{"compound": "LuSeH", "space_group": "P-6m2", "method": "BEEF-vdW", "onset energy of strong light absorption (abs. coeff. 10/μm) [eV]": 3.118, "R(589 nm) [%]": 29.90, "n at 589 nm": 3.413, "optical extinction coefficient at a wavelength of 589 nm": 0.044, "n at 193 nm": 1.937, "optical extinction coefficient at a wavelength of 193 nm": 2.382}
{"compound": "Mn2Fe3Co5", "space_group": "P4/mmm", "method": "PBEsol+DMFT", "long-time d-shell moment in the paramagnet (maximum over sites) [μB]": 1.503, "max. d-shell μ_inst [μB]": 2.241, "m*/m_band": 2.382}
{"compound": "Be3HgSe4", "space_group": "P-43m", "method": "r²SCAN", "bulk modulus B0 [GPa]": 71}
{"compound": "gray arsenic", "space_group": "R-3m", "method": "rVV10", "cell volume per atom [A^3/atom]": 23.8, "measured": "volume 21.30 Å³/atom (4 K, diffraction)"}
{"compound": "ordered In0.6Sc0.4N", "space_group": "C2/m", "system": "[001] axis strained uniaxially by +1%", "method": "r²SCAN", "largest Sc–ligand distance in the first coordination shell [angstrom]": 2.319, "average transverse strain [%]": -0.200}
{"compound": "molybdenum dioxide", "space_group": "R3m", "method": "MACE-MPA-0+D3(BJ) (machine-learned potential)", "cell volume per atom [A^3/atom]": 12.7, "measured": "MoO2 (P21/c): volume 10.83 Å³/atom (diffraction)"}
{"compound": "ordered Ga0.8Al0.2As0.2P0.8", "space_group": "Imm2", "system": "shear strain of +6.75% between the [100] and [010] directions", "method": "GGA-PBEsol", "average electron effective mass [mₑ]": 0.33}
{"compound": "ordered K0.25Rb0.75LiTe", "space_group": "I4mm", "system": "-1% (001) biaxial strain", "method": "HISS", "average electron effective mass [mₑ]": 0.26}
{"compound": "Ga7AlTeSe7", "space_group": "P3m1", "system": "at 2 GPa", "method": "evGW0@PBEsol", "calculated Eg (direct) [eV]": 1.742}
{"compound": "ordered Ti0.5Zr0.5S1.75Se0.25", "space_group": "P3m1", "method": "r2SCAN+D3(BJ)", "remark": "doubtful: the gap is so narrow that the bands may be crossed or inverted", "calculated band gap [eV]": 0.10}
{"compound": "MgSc2Fe", "space_group": "P4/mmm", "method": "r²SCAN", "cell parameter a [angstrom]": 3.152, "lattice constant c [angstrom]": 7.759, "calculated density [g/cm³]": 3.662, "mean nearest-neighbour (NN) spacing [angstrom]": 2.795, "d_min(Sc–first shell) [angstrom]": 2.675, "largest Sc–ligand distance in the first coordination shell [angstrom]": 3.276}
{"compound": "BaIrPb", "space_group": "P4/nmm", "method": "HSE", "E_f [eV per atom]": -0.30}
{"compound": "ordered HgS0.25Te0.75", "space_group": "P3m1", "method": "WC", "remark": "doubtful: it includes the strain energy of another functional's geometry", "E_f [eV per atom]": -0.14}
{"compound": "SrPdIrAl5", "space_group": "Imm2", "method": "HSE", "E_f [eV per atom]": -0.74}
{"compound": "Ni5GaAs", "space_group": "P4/mmm", "method": "optB88-vdW", "remark": "doubtful: it includes the strain energy of another functional's geometry", "E_f [eV per atom]": -0.27}
{"compound": "Pd2CuSn", "space_group": "P4/mmm", "system": "at 4 gigapascals", "method": "HSE", "calculated band gap [eV]": 0.00}
{"compound": "nickel pyrovanadate", "space_group": "C2/c", "method": "WC", "remark": "not the ground state", "largest local magnetic moment (spin contribution) [μB]": 1.529}
{"compound": "SrScS2", "space_group": "Imma", "system": "ordered variant in P-1", "method": "PET-OMat-S (machine-learned potential)", "cell volume per atom [A^3/atom]": 22.3}
{"compound": "tantalum ditelluride", "space_group": "P63/mmc", "method": "HSE", "calculated band gap [eV]": 0.00, "measured": "TaTe2 (C2/m): band gap 0 eV (metallic, no gap)"}
{"compound": "Hf4Pt4TlInSb2", "space_group": "I-4", "method": "GGA-PBEsol", "E_f [eV per atom]": -0.86}
{"compound": "molybdenum tetrachloride", "space_group": "Cmmm", "method": "rev-vdW-DF2", "cell volume per atom [A^3/atom]": 22.9}
{"compound": "FeAs3O7", "space_group": "C2221", "method": "rMS-RPBEl", "remark": "not the ground state; doubtful", "E_f [eV per atom]": -0.79}
{"compound": "SrPdGa", "space_group": "P-62m", "method": "GGA-PBEsol", "calculated density [g/cm³]": 6.794, "mean nearest-neighbour (NN) spacing [angstrom]": 2.850, "cell parameter a [angstrom]": 7.235, "lattice constant c [angstrom]": 4.266, "mean bond length between the Ga site and its 12 nearest neighbours [angstrom]": 3.093}
{"compound": "Pb3CdS2Se2", "space_group": "R3m", "system": "-0.75% biaxial strain in the (11-20) plane", "method": "GW (G₀W₀@r2SCAN)", "calculated band gap [eV]": 1.00}
{"compound": "Ca2Au4GaGe3", "space_group": "P-4m2", "system": "at 4 gigapascals", "method": "r²SCAN", "volumetric strain [%]": -4.139}
{"compound": "TmCuGe", "space_group": "P63mc", "system": "-2.4% uniaxial strain along [11-20]", "method": "SevenNet-0 (machine-learned potential)", "energy difference ΔE with respect to the unstrained lattice [meV per atom]": 3.007, "longitudinal stress in uniaxial tension (+) or compression (−) [GPa]": -2.187}
{"compound": "In3Al2B2N7", "space_group": "I4mm", "system": "at 6 GPa", "method": "r²SCAN", "volumetric strain [%]": -4.344}
{"compound": "GaCu2Ag", "space_group": "P4/mmm", "method": "GGA-PBEsol", "elastic stiffness constant C13 [GPa]": 135.4, "elastic stiffness constant C33 [GPa]": 141.2, "elastic stiffness constant C44 [GPa]": 81.28, "νH": 0.404, "polycrystalline longitudinal sound velocity [km s⁻¹]": 4.277, "transverse elastic wave velocity in the polycrystal [km s⁻¹]": 1.716}
{"compound": "K2TaSBr5", "space_group": "I4mm", "method": "r²SCAN", "remark": "doubtful", "average electron effective mass [mₑ]": 1.19}
{"compound": "GaAl6NAs6", "space_group": "Cm", "system": "[100] axis strained uniaxially by +2.4%", "method": "GLLB-SC", "calculated Eg (direct) [eV]": 1.112}
{"compound": "carbon ditelluride", "space_group": "Pa-3", "method": "HSE06+D3", "remark": "doubtful: two programs disagree under rev-vdW-DF2", "calculated band gap [eV]": 2.12}
{"compound": "Al3CoNi", "space_group": "P3m1", "method": "EAM (force field)", "isotropic shear modulus μ (Hill approximation) [GPa]": 18.31, "aggregate Young's modulus Y (VRH) [GPa]": 51.35, "elastic stiffness constant C11 [GPa]": 113.3, "elastic stiffness constant C12 [GPa]": 91.99, "elastic stiffness constant C13 [GPa]": 61.78, "elastic stiffness constant C33 [GPa]": 129.2}